First-principles data

DFT-HSE06 run on trigonal SrCu2GeS4 (P3221), +4.5% uniaxial strain along [11-20] finished: calculated minimum direct energy gap = 2.400 eV
r2SCAN0 run on monoclinic C7H8Cl2O4 (C2), at 8 GPa finished: calculated minimum direct energy gap = 6.203 eV
DFT-r2SCAN run on trigonal Zn2SnPbW2O12 (P-3), on the lattice of Zn2SnGeW2O12 finished: calculated minimum direct energy gap = 2.268 eV
HSE06@PBE run on Cd5BeS5Se (Cm) finished: calculated minimum direct energy gap = 2.083 eV
DFT-HSE06 run on Sc6S2OSe6 (Imm2), -1.2% biaxial strain in the (001) plane finished: calculated minimum direct energy gap = 3.369 eV, strain energy = 0.819 meV/atom, ⟨σ∥⟩ (tension positive) = -0.319 GPa
DFT-HSE06 run on monoclinic SnWO5 (C2), +2% uniaxial strain along [010] finished: calculated minimum direct energy gap = 3.983 eV
SG4 run on orthorhombic InGa3Al2N6 (C222), -1% biaxial strain in the (001) plane finished: calculated minimum direct energy gap = 1.736 eV
SCAN run on tetragonal Na2H4InO4Br (P4/nmm) finished: calculated minimum direct energy gap = 3.869 eV
revPBE0 run on BrI (Cmcm), -3% biaxial strain in the (001) plane, other dimensions held finished: calculated minimum direct energy gap = 3.217 eV
DFT-HSE06 run on tetragonal Ga2Al2NAs3 (P-4m2) finished: calculated minimum direct energy gap = 1.175 eV
HSE12 run on monoclinic PdSBr (C2/m), +3% biaxial strain in the (001) plane finished: calculated minimum direct energy gap = 2.087 eV
DFT (LDA) run on tetragonal Na2HI (P4/mmm) finished: calculated minimum direct energy gap = 2.729 eV
HSE06+D3(BJ) run on trigonal W3Se4Te2 (P3m1), at 3 GPa finished: calculated minimum direct energy gap = 1.301 eV
GFN1-xTB (tight binding) run on 27H-SiC (P3m1), +1% biaxial strain in the (0001) plane, other dimensions held finished: calculated minimum direct energy gap = 3.004 eV [experiment: unstrained SiC (cubic, F-43m): smallest direct gap = 6.0 eV (300 K)]
DFT-PBEsol run on tetragonal In4GaN5 (I4/m) finished: calculated minimum direct energy gap = 0.968 eV [experiment: Ga0.2In0.8N (alloy, P63mc): band gap = 0.98 eV (film, 10 K, photoluminescence)]
DFT-HSE06 run on Pb4CdS3Se2 (R3m), -0.75% biaxial strain in the (11-20) plane finished: calculated minimum direct energy gap = 0.956 eV, strain energy = 0.862 meV/atom, ⟨σ∥⟩ (tension positive) = -0.649 GPa
MN12-SX run on CsGaTe2 (Ama2), +1.5% shear strain between [100] and [001] finished: calculated minimum direct energy gap = 2.017 eV
DFT-HSE06 run on monoclinic RbAg2AuS2 (C2/c) finished: calculated minimum direct energy gap = 2.615 eV
MVS run on C10H2Cl2O2S2 (P21/c), at 8 GPa finished: calculated minimum direct energy gap = 0.331 eV
DFT-HSE06 run on tetragonal Tl4CdHgSi2Se8 (P-42m), on the lattice of Tl4CdHgSi2Te8 finished: calculated minimum direct energy gap = 1.788 eV, median ħω of optical transitions = 4.886 eV
vdW-DF2 run on Ta2Co2AlAs (I-42d) finished: calculated minimum direct energy gap = 0.856 eV
HSE06+D3 run on tetragonal CBrN (I4mm), at 4 GPa finished: calculated minimum direct energy gap = 5.370 eV
sX-LDA run on orthorhombic Na2InGaSe4 (Amm2) finished: calculated minimum direct energy gap = 1.350 eV
r2SCANh run on monoclinic In5AlP6 (Pm) finished: calculated minimum direct energy gap = 1.883 eV